Simulation summary

Formula  Symmetry  measured  Theory  Result
TiMn₂Sr₆Ge₃O₁₈  Cmmm, #65  -  r2SCAN  atomic volume 11.1 Å3/atom
CuBS₂  Cmc2₁, #36  CuBS2 (I-42d): optical gap = 3.61 eV (at an unstated temperature, by diffuse reflectance, on a powder)  HSE06  calculated smallest direct gap 1.91 eV
(0001) Li₇O₃F surface  P-3m1, #164  -  r2SCAN  ionization potential (IP) 5.61 eV
(111) Pd₆Ca₂B surface  Fm-3m, #225  -  r2SCAN  surface formation energy 1.32 J m-2
Rb₂HI  R-3m, #166  -  HSE06  calculated energy gap 4.43 eV
Be₂Cd₅O₇  Cc, #9  -  G0W0 with spin-orbit coupling  calculated energy gap 2.33 eV
(100) GaScO₃ surface  C2/m, #12  -  the study of adsorption in HSE06 (starting from r2SCAN's structures)  E_ad of H using HSE06 2.16 eV
Ba₃PdV₄P₈O₃₂  P1, #1  -  r2SCAN+U  compression modulus 63 GPa